First-principles data

formula & space group & case & theory & remark & result & experiment \\
\hline
Se4 Ta1 Tl3 & I-43m & at the lattice parameters of Tl3VSe4 & DFT-PBEsol & without LO-TO splitting & ω_max(Γ) 276 1/cm & - \\
delta′-NbN & P63/mmc & - & optB88-vdW & doubtful: it includes the strain energy of another functional's geometry & ΔH_f -1.33 eV atom⁻¹ & NbN (phase not stated): formation enthalpy -59 kcal/mol (298 K) \\
Sc2InAlN4 & C2/m & +1.6% uniaxial strain along [100] & DFT-PBEsol & without LO-TO splitting & ω_max(Γ) 645 1/cm & - \\
1T-IrTe2 & - & - & PET-OMat-S (machine-learned potential) & without LO-TO splitting & ω_max(Γ) 167 1/cm & - \\
cinnabar HgTe & - & - & DFT-r2SCAN & doubtful & electron effective mass m* 0.41 m_0 & HgTe (cubic, F-43m): electron mass 0.03 m_e \\
Ge1 Si3 & P-4m2 & (001) biaxial strain, ε = -4.5% & PET-OMat-S (machine-learned potential) & without LO-TO splitting & ω_max(Γ) 503 1/cm & Si0.75Ge0.25 (diamond-type random alloy, Fd-3m): highest zone-centre phonon 502 cm⁻¹ (film, 300 K, Raman scattering) \\
As3 Mo1 Ta1 & C2/m & uniaxial strain ε = -1% along [100] & PET-MAD-S 1.6 (machine-learned potential) & - & E_strained − E_unstrained 0.680 meV atom⁻¹; axial stress under uniaxial loading (tensile positive) -1.164 GPa & - \\
Ge7 Si6 Sn1 & R3m & uniaxial strain ε = -1% along [0001] & PET-MAD-S 1.6 (machine-learned potential) & - & atomic volume 22.2 A^3/atom & - \\